formula, space group, system, functional, result, measured
Ba3Lu4O9, R3, -, r2SCAN, average volume per atom 16.3 Å^3/atom, volume 16.24 Å³/atom (diffraction)
Hf8Si, I4/mmm, "(100) surface, 9.3 Å film", HSE06, mean density of states in a window of roughly ±0.2 eV centred on EF 0.658 states/eV per atom, -
orthorhombic Fr₂GeP₂, Ibam, -, HSE06, heat of formation -0.38 eV per atom, -
monoclinic ordered Mg₀.₂₅Zn₀.₇₅O, Cc, -, DSH, computed maximum gap around the Fermi energy 4.564 eV; computed energy gap between occupied and unoccupied states 4.564 eV, "Mg0.25Zn0.75O (alloy, wurtzite, P63mc): band gap 3.8 eV (film, 300 K, optical absorption)"
Pd9AuSn2, P4/mmm, "neutral Au-on-Sn antisite, 24-atom cell", rev-vdW-DF2, mean density of states in a window of roughly ±0.4 eV centred on EF 0.879 states/eV per atom, -
CrI₃, -, "Mn-for-Cr substitution in a sheet, 1 of 8 replaced", BLYP, net spin magnetic moment per cell 25 μ_B; maximum atom-resolved spin moment 3.998 μ_B, -
monoclinic Co₇MnIr₄W₄, Pm, middle pair, PET-OMat-S (machine-learned potential), binding energy Eb of the defect pair (negative for attraction) -0.006 eV, -
tetragonal AlPtRhHf, I-4m2, "Si-for-Al substitution, 1 of 8 replaced", r²SCAN+D3(BJ)-ATM+SOC, substitutional energy 1.01 eV, -
rhombohedral InLi₂RbCl₆, R-3, "(11-20) facet, t_film = 12.7 Å", mBEEF, ionisation energy 7.87 eV, -
Cs4AuBr3, Cmmm, "neutral Cs interstitial, 32-atom cell", HSE12, computed maximum gap around the Fermi energy 3.405 eV; computed energy gap between occupied and unoccupied states 0.400 eV; net spin magnetic moment per cell 1 μ_B; maximum atom-resolved spin moment 0.018 μ_B, -
YNi6Ge6, P-31m, "neutral Ge vacancy (site 1 of 3), 39-atom cell, from the pure elements", PBEsol, E_form 1.59 eV, -
cubic RuNbK₂O₆, Fm-3m, "neutral C interstitial, 30-atom host supercell", r2SCAN, maximum host-atom displacement 0.889 Å, -
monoclinic TaAs₂, C2/m, "neutral O interstitial, As-rich limit, 36-atom supercell", PBEsol, E_form -0.95 eV, -
orthorhombic ordered Sc₀.₅In₀.₃₇₅Al₀.₁₂₅N, Pmm2, -, rev-vdW-DF2, computed maximum gap around the Fermi energy 0.328 eV; computed energy gap between occupied and unoccupied states 0.328 eV, -
KInS, Cmcm, -, PBEsol, bulk elastic modulus 24 GPa, -
tetragonal In₅FeY, P4/mmm, "neutral Y-on-Fe antisite defect, 28-atom supercell, referenced to the pure elements", PBEsol, E_form 0.90 eV, -